DFT results

Cs2SrTa2O7 (C2/c) by HSE06 → calculated E$_{gap}$ 5.67 eV
rhombohedral AgCrSe$_{2}$ (No. 160) by HSE06 → calculated E$_{gap}$ 1.25 eV; vs lab value: band gap 0.5 eV (ordered layered phase, single crystal, optical conductivity from reflectivity)
rhombohedral NaPt$_{2}$Bi$_{3}$ (No. 160) by r2SCAN → calculated E$_{gap}$ 0.00 eV
tetragonal RaPtHgIn$_{2}$ (No. 107) by r²SCAN+rVV10 → calculated E$_{gap}$ 0.00 eV
cubic HgUO$_{3}$ (No. 221) by HSE06 → calculated E$_{gap}$ 0.00 eV
monoclinic ordered SrZr$_{0.5}$Ti$_{0.5}$O$_{3}$ (No. 14) by r2SCAN → calculated E$_{gap}$ 3.15 eV
cubic LiSrBi (No. 216) by HSE06 → calculated E$_{gap}$ 1.73 eV
rhombohedral Zr$_{4}$P$_{3}$Te$_{2}$ (No. 160) by r²SCAN+rVV10 → calculated E$_{gap}$ 0.00 eV
monoclinic YBiWO$_{6}$ (No. 5) by r2SCAN → calculated E$_{gap}$ 2.60 eV; vs lab value: YBiWO6 (phase not stated): band gap 2.71 eV
tetragonal KNi$_{2}$As$_{2}$ (No. 139) by r²SCAN+rVV10 → calculated E$_{gap}$ 0.00 eV
orthorhombic NaMgF$_{3}$ (No. 63) by HSE06 → calculated E$_{gap}$ 9.25 eV
tetragonal NaAuTe$_{2}$ (No. 127) by HSE06 → calculated E$_{gap}$ 0.77 eV
TlInS2 (R-3m) by HSE06 → calculated E$_{gap}$ 1.29 eV; vs lab value: TlInS2 (monoclinic layered, C2/c): band gap 2.23 eV (300 K, optical measurements)
rhombohedral AgRhS$_{2}$ (No. 160) by HSE06 → calculated E$_{gap}$ 1.60 eV
tetragonal KTaN$_{2}$ (No. 122) by HSE06 → calculated E$_{gap}$ 3.67 eV; vs lab value: KTaN2 (Pbca): band gap 2.5 eV (powder, diffuse reflectance)
orthorhombic Cd$_{3}$O$_{2}$S (No. 63) by HSE06 → calculated E$_{gap}$ 1.31 eV
rhombohedral Li$_{6}$SrIr (No. 166) by r2SCAN → calculated E$_{gap}$ 0.00 eV
monoclinic Sb$_{2}$As$_{2}$S$_{5}$I$_{2}$ (No. 5) by r²SCAN+rVV10 → calculated E$_{gap}$ 1.72 eV
TiIrGa (P63/mmc) by r²SCAN+rVV10 → calculated E$_{gap}$ 0.00 eV
K2MgSnS4 (P2/m) by DD-r²SCANH with spin-orbit coupling → calculated E$_{gap}$ 2.60 eV
orthorhombic Nb$_{2}$Pt$_{3}$Sn$_{2}$Sb (No. 44) by r2SCAN → calculated E$_{gap}$ 0.00 eV
tetragonal SrTiN$_{2}$ (No. 129) by HSE06 → calculated E$_{gap}$ 1.99 eV; vs lab value: band gap 1.63 eV (polycrystal, optical absorption edge)
Rb2CuVS4 (Fddd) by HSE06 → calculated E$_{gap}$ 1.92 eV
orthorhombic Ba$_{3}$GeO (No. 74) by HSE06 → calculated E$_{gap}$ 0.35 eV; vs lab value: Ba3GeO (Pnma): optical gap 0.58 eV (at an unstated temperature, by diffuse reflectance, on a polycrystal)